First-principles data

InPd₂W (P4/mmm, #123)
functional: PET-MAD-S 1.6 (machine-learned potential)
shear modulus (Hill average): 64.91 GPa
Young's modulus (Hill average): 172.4 GPa
elastic constant C11: 256.2 GPa
elastic constant C12: 117.4 GPa
elastic constant C13: 133.8 GPa
elastic constant C33: 221.9 GPa

Bi₃SbSe₂Te₄ (R3m, #160)
functional: SevenNet-l3i5+D3(BJ) (machine-learned potential)
volume: 31.0 Å³/atom

HgZnBe₂S₄ (P4̄2m, #111), (001) in-plane biaxial strain of -1%
functional: DFT-r2SCAN
lattice constant a: 5.146 Å
lattice constant c: 5.452 Å
density: 4.742 g/cm³
mean distance to the nearest neighbour: 2.215 Å
shortest distance from Zn to its first shell of neighbours: 2.346 Å
longest distance from Zn to its first shell of neighbours: 2.346 Å

W₂SO₅ (P4mm, #99), (110) in-plane biaxial strain of +1.5%
functional: DFT-HSE06
computed band gap: 1.67 eV

ZnCdMg₂Te₄ (P4̄m2, #115)
functional: WC
computed smallest direct gap: 1.360 eV

Zn₂SrF₆ (P3̄1m, #162)
functional: DFT-HSE06
computed band gap: 7.09 eV

ordered In₀.₂₅Ga₀.₇₅P (P4̄3m, #215), lattice fixed to that of InGa₃As₄
functional: GW (G0W0 from HSE06)
computed smallest direct gap: 1.520 eV

Al₃BP₃Sb (Amm2, #38)
functional: AM05
computed smallest direct gap: 0.878 eV

MgSr₄Te₅ (R3̄m, #166)
functional: DFT-PBEsol
formation energy: -1.54 eV/atom

SnGdN (P4/nmm, #129), 2 GPa
functional: MACE-MPA-0 (machine-learned potential)
lowest optical phonon at the zone centre (negative if imaginary): 16.48 cm⁻¹

Al₃Pt₂Mo₂Ti (P4mm, #99)
functional: DFT-PBEsol
lowest optical phonon at the zone centre (negative if imaginary): 58.36 cm⁻¹

NbN (R3m, #160)
functional: r2SCAN+SOC
volume: 10.8 Å³/atom
experimental value: NbN (Fm-3m): volume 10.47 Å³/atom (diffraction)

ordered Mg₀.₅Zn₀.₅Rh (Fm3̄m, #225)
functional: vdW-DF-C09
volume: 13.9 Å³/atom

AlAuS₂ (P2/c, #13), +2.25% [001] uniaxial strain, lateral dimensions fixed
functional: DFT-HSE06
computed band gap: 1.52 eV

InGa4As5 (I-4m2), on the lattice of InGa4P5
functional: DFT-PBEsol
remark: doubtful
static dielectric constant: 13.9

InAuNiPd (Pmmm, #47), (001) plane strained biaxially by -3%, remaining dimensions unchanged
functional: WC
density of states within about 0.2 eV of the Fermi level: 0.267 states/eV per atom